compound & symmetry & method & result & experiment \\
\hline
tetragonal ScTi2InN & P4/mmm & PET-OMat-S (machine-learned potential) & isotropic shear modulus μ (Hill approximation) 65.21 GPa; Hill-averaged Young's modulus 167.4 GPa; C11 219.2 GPa; C12 112.2 GPa; C13 74.21 GPa; C33 206.2 GPa & - \\
RhMn & Pm-3m & SevenNet-l3i5 (machine-learned potential) & mean atomic volume 14 Å³/atom & volume = 14.20 Å³/atom (diffraction) \\